Calculated properties

* NaLiBi2O6 (R3): PW91 conduction-band effective mass 0.54 m_e
* AgCrF6Rb2 (Fm-3m): GGA-PBE maximum spin magnetic moment on a single atom 2.818 μ_B
* N6Nb5Ta (P-62m): LDA average volume per atom 10 A^3/atom
* C2SiZr (P3m1): r²SCAN (remark: doubtful) hole conductivity effective mass (directional harmonic mean) 1.151 m_e
* Bi3Sr (Pm-3m): MACE-MPA-0 (machine-learned potential) enthalpy of formation -0.5 eV/atom
* Al4AsN3 (Cm): GGA-PBEsol enthalpy of formation -0.9 eV/atom
* zinc-blende copper(I) bromide, started as I-4m2: r²SCAN calculated E_g (direct) 1.003 eV [measured: band gap 3.08 eV]
* ordered BaZr0.5Ti0.5O3 (Pmm2), -0.75% uniaxial strain along [001]: r²SCAN strain-induced change in total energy 0.563 meV per atom, uniaxial stress σ (positive in tension) -1.476 GPa
* CaO6PbTi2 (P4mm): HSE calculated E_g (direct) 4.481 eV
* C2SiTi (P3m1), P3m1 order with 25% unlike pairs: GGA-PBEsol total energy with respect to the P63mc-ordered phase -35.27 meV per atom
* NiO, sheet, -1.2% uniaxial strain in its plane, at right angles to a shortest lattice vector: WC net spin moment 0.5 Bohr magnetons per atom
* SSeZr (P3m1): HSE calculated E_g (direct) 1.979 eV
* ordered InTe0.5Se0.5 (Cm), -3.6% biaxial strain in the (001) plane: PBE+D3(BJ) average volume per atom 31 A^3/atom
* AsGa5InP5 (P3m1): GGA-PBE lowest Γ-point phonon frequency excluding acoustic modes (imaginary reported as negative) 42.04 1/cm
* molybdenum diboride (P6_3/mmc): rVV10 (remark: doubtful: it includes the strain energy of another functional's geometry) enthalpy of formation -0.4 eV/atom [measured: MoB2 (hexagonal, P6/mmm): formation enthalpy -0.332 eV/atom (298 K)]
* CeCuHSn (P-3m1): SevenNet-l3i5+D3(BJ) (machine-learned potential) Hill-averaged shear modulus G_H 31.81 GPa, E_VRH 84.81 GPa, elastic tensor component C11 148.4 GPa, elastic tensor component C12 74.92 GPa, elastic tensor component C13 70.43 GPa, elastic tensor component C33 81.71 GPa
* GeO6Si2 (C2): GGA-PBEsol min. Si–1NN distance 1.623 angstrom, maximum first-shell bond length around silicon 1.631 angstrom
* O6RuSnSr2 (P4/mmm), at 5 GPa: SevenNet-l3i5 (machine-learned potential) average volume per atom 13 A^3/atom
* HfZr4C2O3 (R-3m): SevenNet-0 (machine-learned potential) enthalpy of formation -1.9 eV/atom
* MnSn2Zr (Pmm2), spins ferromagnetic: r²SCAN net spin moment 0.8 Bohr magnetons per atom
* silver chromium disulfide (R3m), +2% uniaxial strain along [0001]: GGA-PBE net spin moment 0.8 Bohr magnetons per atom
* AgF6FeK2 (Fm-3m), +1% uniaxial strain along [111]: CHGNet 0.3.0 (machine-learned potential) (remark: not the ground state) average volume per atom 17 A^3/atom
* C6Ta5W (C2/m): LDA (remark: doubtful: it includes the strain energy of another functional's geometry) enthalpy of formation -0.6 eV/atom
* N3Sc2Y (I4/mmm), +0.8% biaxial strain in the (001) plane: BLYP calculated E_g (direct) 0.494 eV
* KNbO3 (Amm2): MACE-MPA-0 (machine-learned potential) average volume per atom 14 A^3/atom [measured: volume 12.94 Å³/atom (diffraction)]
* ordered Cd0.5Zn0.5Se0.5Te0.5 (Pmm2): Stillinger-Weber (force field) average volume per atom 28 A^3/atom
* GeSiO4 (Cmmm), at 6 GPa: GGA-PBEsol unit-cell parameter a 6.011 angstrom, cell length b 6.073 angstrom, length of lattice vector c 2.773 angstrom, calculated density 5.404 g cm⁻³, mean nearest-neighbour distance 1.796 angstrom, min. Si–1NN distance 1.780 angstrom
* AgCrO4Ta (P4_322): r²SCAN net spin moment 0.0 Bohr magnetons per atom
* B2Gd3Ni11Pd2 (Cmmm): PBE+U enthalpy of formation -0.4 eV/atom
* ordered Na0.5Li0.5BaP (P-62m): PET-OMat-S (machine-learned potential) Hill-averaged shear modulus G_H 12.17 GPa, E_VRH 32.62 GPa, elastic tensor component C11 41.51 GPa, elastic tensor component C12 33.27 GPa, elastic tensor component C13 21.89 GPa, elastic tensor component C33 70.47 GPa
* CdHgTe3Zn (P3m1): SevenNet-0+D3(BJ) (machine-learned potential) average volume per atom 32 A^3/atom
* ordered Hf0.5Ti0.5O2 (P-42_1m), -1.6% biaxial strain in the (110) plane: GGA-PBE average in-plane stress (σ_xx + σ_yy)/2 (tensile > 0) -9.533 GPa